Calculated properties

crystal	space group	system	functional	remark	result	measured
AgCdPO4	I-4	-	WC	-	V/N 15.7 Å³/atom	-
wurtzite ZnO	-	uniaxial strain ∥ [1-100]: +1%	HISS	-	calculated smallest valence-to-conduction band gap at the same k-point 3.458 eV; strain energy 0.523 meV atom⁻¹; longitudinal stress in uniaxial tension (+) or compression (−) 1.446 GPa	unstrained ZnO (wurtzite, P63mc): band gap = 3.4 eV (300 K)
WIrCu	P4/nmm	-	DFT-PBEsol	without LO-TO splitting	highest Γ-point phonon frequency 251 cm⁻¹	-
CaMgPH	R-3m	ε_biax = +1% in the (11-20) plane	DFT-r2SCAN	without LO-TO splitting	highest Γ-point phonon frequency 1167 cm⁻¹	-
Sr2CaCu	P4mm	using the Sr2CaAu cell parameters	DFT-PBEsol	-	Drude ħω_p (rms average over x, y and z) 3.356 eV; ab-plane unscreened plasma frequency 3.161 eV; Drude plasma frequency for light polarized along c 3.715 eV; ρ0λ averaged over transport directions 20.43 10⁻¹⁶ Ω m²; ρλ perpendicular to the c-axis 21.39 10⁻¹⁶ Ω m²; ρλ along the c-axis 18.74 10⁻¹⁶ Ω m²	-
Sn3Ge2Si3	P3m1	at 2 GPa	DFT-r2SCAN	-	D(E) averaged from about 0.2 eV below to about 0.2 eV above EF 0.150 states/eV per atom	-
GeHgSe2	R3m	-	rVV10	-	formation enthalpy -0.03 eV/atom	-
Zn2SnSiAs3P	P1	-	DFT-PBEsol	-	V/N 22.4 Å³/atom	-
alpha-V2O5	Pmmn	uniaxial strain ∥ [010]: +3%	DFT-HSE06	doubtful: it relaxed to a cell whose proportions differ from the given one's by over 8%; without LO-TO splitting	highest Γ-point phonon frequency 1129 cm⁻¹	unstrained V2O5 (Pmmn): highest zone-centre phonon = 992 cm⁻¹ (Raman spectroscopy)
Lu2TiNbGe2	P-4m2	-	DFT-r2SCAN	-	formation enthalpy -0.76 eV/atom	-
LuNiF6	R-3	-	DFT-PBEsol	-	D(E) averaged from about 0.2 eV below to about 0.2 eV above EF 0.512 states/eV per atom; spin polarization around the Fermi energy 99.99 %; G_Hill 14.96 GPa; Young's modulus E in the Hill approximation 33.46 GPa; elastic tensor component C11 31.16 GPa; elastic tensor component C12 -9.96 GPa	-
BeMgSi2P4	I-4	-	PET-MAD-S 1.6 (machine-learned potential)	-	wavenumber of the lowest-lying optical phonon at the Brillouin zone centre (negative if imaginary) 152.0 cm⁻¹; average κL at 300 K 37.83 W/(m K); phonon thermal conductivity κph in the plane normal to c at 300 K 38.65 W/(m K); c-axis lattice thermal conductivity at 300 K 36.18 W/(m K); Tr(κL)/3 at 300 K with zero isotopic mass variance 38.85 W/(m K)	-
K3NaSe2	P-4m2	-	DFT-r2SCAN	doubtful: two programs disagree under PBEsol	hole eff. mass (directional harmonic avg.) 3.236 mₑ	-
cubic Si3N4	-	uniaxial strain ∥ [001]: +1.6%	DFT-PBEsol	-	wavenumber of the lowest-lying optical phonon at the Brillouin zone centre (negative if imaginary) 302.4 cm⁻¹; average κL at 300 K 107.8 W/(m K); phonon thermal conductivity κph in the plane normal to c at 300 K 109.6 W/(m K); c-axis lattice thermal conductivity at 300 K 104.2 W/(m K); Tr(κL)/3 at 300 K with zero isotopic mass variance 110.8 W/(m K)	unstrained Si3N4 (P63/m): thermal conductivity = 69 W/(m K) (in the basal plane, 300 K); unstrained Si3N4 (phase not stated): thermal conductivity = 30 W/(m K) (ceramic, dense); unstrained Si3N4 (β, P63/m): thermal conductivity = 180 W/(m K) (along c, from thermal diffusivity)
B5N4As	I-4	-	PET-OMAD-S (machine-learned potential)	without LO-TO splitting	highest Γ-point phonon frequency 1049 cm⁻¹	-
CSi2	P2/m	-	DFT-r2SCAN	-	average nearest-neighbor distance at the 4-coordinate C site 1.811 Å	-